DFT results

Q: What does SCAN+rVV10 give for the yttrium scandium indium nitride Y2ScInN4 (space group Pmmm)?
A: The hole effective mass mh* harmonically averaged over directions is 0.440 m0.

Task: estimate the r2SCAN+D3(BJ) result for InAlTe3 (space group P21/m).
Answer: lowest optical phonon frequency at Γ (imaginary shown as negative) 20.31 cm⁻¹

Q: What does GW (G0W0@HSE06) give for the scandium aluminum nitride Sc2AlN3 (space group Immm) (under 2.5 GPa pressure)?
A: The calculated Eg (direct) is 3.150 eV.

Q: What does HSEsol give for La2Ru2GeSi (space group P4mm) (under 4 GPa pressure)?
A: The N(E) within ~0.2 eV of EF is 0.623 states/eV per atom.

Q: What does PBEsol give for Cd4HgSeTe4 (space group I-4)?
A: The Debye temperature ΘD from the average sound velocity is 158.3 K.

Q: What does r2SCAN+D3(BJ) give for SbS2 (space group P2_1)?
A: The atomic volume is 24.0 A^3/atom.

Q: What does r2SCAN give for Nb3SeTe8 (space group C2/m)?
A: The calculated band gap Eg is 0.00 eV.

Task: estimate the PBEsol result for WC-type TaC (space group P-6m2).
Answer: atomic volume 11.3 A^3/atom
Experimentally, TaC (Fm-3m) has a volume of 11.04 Å³/atom (diffraction).

Q: What does HSE06 give for Ag2ZnSiO4 (space group Pc) (+3% biaxial strain in the (001) plane, other dimensions held)?
A: The calculated band gap Eg is 2.22 eV.

Q: What does PBEsol give for the Hf-W-Cu compound Hf2WCu (space group P4/mmm)?
A: The C13 is 115.2 GPa, the C33 is 195.1 GPa, the C44 is 72.28 GPa, the polycrystalline Poisson's ratio ν (Hill average) is 0.328, the speed of sound (longitudinal, polycrystalline) is 4.020 km/s and the speed of sound (shear waves, polycrystal) is 2.035 km/s.

Q: What does PET-OMat-S (machine-learned potential) give for Hg2Zn3SSe4 (space group R3m) (remark: without LO-TO splitting)?
A: The maximum zone-center phonon frequency (no LO-TO splitting) is 295 cm⁻¹.

Q: What does PBEsol give for the gallium silicide Ga4Si (space group I4/m)?
A: The ρ0λ along c is 5.988 10⁻¹⁶ Ω m².

Q: What does r2SCAN give for YbHgSn (space group P63mc) (-2% biaxial strain in the (0001) plane)?
A: The atomic volume is 25.2 A^3/atom.

Q: What does TPSS give for MnRh2Al3 (space group P4/mmm) (+3% biaxial strain in the (110) plane)?
A: The net magnetization is 0.42 Bohr magnetons per atom.

Task: estimate the PBEsol result for In3Ga2P2Sb3 (space group R3m) (-1% uniaxial deformation along [0001]).
Answer: energy relative to the unstrained structure 0.813 meV atom⁻¹ and uniaxial stress (tension positive) -0.912 GPa

Q: What does r2SCAN+SOC give for CaZrGeO5 (space group C2/c) (+0.8% biaxial strain in the (001) plane)?
A: The energy relative to the unstrained structure is 1.106 meV atom⁻¹ and the average of the two in-plane principal stresses (tension taken as positive) is 1.635 GPa.